Simulation summary

In the lab, Na2HgO2 (I4/mmm) shows a volume of 15.49 Å³/atom (diffraction). PBE gives Na2HgO2 (I4/mmm) a volume of 16.2 Å³ per atom. vdW-DF-cx predicts that the (111) surface of CaF2-type cobalt disilicide (12.3 Å film) has a density of states within about 0.2 eV of the Fermi level of 0.518 states/eV per atom. PBEsol predicts that ordered GaAs0.5Sb0.5 (R3m) has a density of states within about 0.4 eV of the Fermi level of 0.045 states/eV per atom. PBE+D3(BJ) predicts that a two-dimensional (2D) nanosheet of 2H-tin disulfide (4 layers) has a mean distance to the nearest neighbour of 2.583 Å, a height between the outermost atoms of 20.41 Å and a mean spacing of the layers of 5.814 Å. PBEsol gives the (111) surface of L12 Pd3Fe (4.4 Å film) a mean distance to the nearest neighbour of 2.552 Å, a distance between the film's outermost nuclei of 2.234 Å and a shortest distance between two atoms of 2.552 Å. r2SCAN predicts that Pb incorporated on the Ag sublattice in anti-CdI2-type silver oxide (1 in 18) has a lattice constant a of 3.199 Å, a lattice constant c of 4.944 Å, a mean distance from the doped site to its 3 nearest neighbours of 2.159 Å and a change in volume per atom of 2.641 %. PBEsol predicts that the (11-20) surface of Ga2AsBi (R3m) (4.2 Å film) has an ionization potential of 4.82 eV. PBEsol gives Si2GeC (P-4m2) (remark: doubtful: it includes the strain energy of another functional's geometry) an energy of mixing from SiGe and SiC in the F-43m structure of 407.6 meV/atom.